Al3PAsSb (C2221) was studied in PET-OMAD-S (machine-learned potential) (remark: without LO-TO splitting), where its highest-frequency Γ mode without LO–TO splitting equals 411 cm^-1.

bixbyite indium oxide (No. 206) (+3% biaxial strain in the (111) plane) was studied in PBEsol (remark: without LO-TO splitting), where its highest-frequency Γ mode without LO–TO splitting equals 595 cm^-1. When unstrained In2O3 (cubic bixbyite, Ia-3) is measured, the highest zone-centre phonon is 636.2 cm⁻¹ (single crystal, 10 K, Raman spectroscopy).

Within HSE06, Ti2Rh (I4/mmm) is found to have a density of electronic states g(E) within roughly 0.2 eV on either side of the Fermi level of 0.321 states/eV per atom and an average Fermi velocity of 5.460 10⁵ m/s.

Nb2Se3Te (P-6m2) was studied in HSE06+D3(BJ), where its ΔHf equals -0.84 eV per atom.

Within PET-OMat-S (machine-learned potential), Ti4IrAg (No. 123) is found to have a ΔHf of -0.38 eV per atom.

Within r2SCAN, ZrTiZn10 (No. 12) is found to have an average distance from Ti to its 12 nearest neighbors of 2.777 Å and an average distance from Zr to its 12 nearest neighbors of 2.826 Å.

calcium disulfide (No. 71) was studied in MACE-MPA-0 (machine-learned potential) (remark: without LO-TO splitting), where its highest-frequency Γ mode without LO–TO splitting equals 445 cm^-1.

Within MS1, LiCo2Si (No. 225) is found to have a density of electronic states g(E) within roughly 0.2 eV on either side of the Fermi level of 0.319 states/eV per atom and an average Fermi velocity of 6.419 10⁵ m/s.

Within PET-OMat-S (machine-learned potential), YCuMnGe2 (No. 119) (remark: without LO-TO splitting) is found to have a highest-frequency Γ mode without LO–TO splitting of 254 cm^-1.

Mg6ZnSn (Amm2) was studied in HISS (remark: doubtful: the k-mesh, or the interpolation on it, may be too coarse), where its density of electronic states g(E) within roughly 0.2 eV on either side of the Fermi level equals 0.299 states/eV per atom.

Within Hartree-Fock, K2NaLiTeSe (No. 24) is found to have a calculated minimum vertical band gap of 8.229 eV.

Within B1WC, sphalerite-type cadmium telluride is found to have a volume per atom of 34.0 A^3/atom. In experiments on CdTe (F-43m), the volume is 34.01 Å³/atom (diffraction).

Within PBEsol, Cd2Zn3S2Se3 (No. 160) (-2% biaxial strain in the (11-20) plane) is found to have a volume per atom of 22.7 A^3/atom.

Cd2Be2S3Se (No. 38) was studied in TASK, where its calculated minimum vertical band gap equals 2.983 eV.

SrNi2Si2 (No. 139) (-3.6% biaxial strain in the (001) plane, other dimensions held) was studied in r2SCAN, where its density of electronic states g(E) within roughly 0.2 eV on either side of the Fermi level equals 0.559 states/eV per atom, its E(ε) − E(0) equals 33.94 meV per atom and its direction-averaged in-plane stress σip (positive for tension) equals -9.759 GPa.

Within r²SCAN+D3(BJ), BeCd2S2Se (No. 44) is found to have an electron effective mass m* of 0.19 m_0.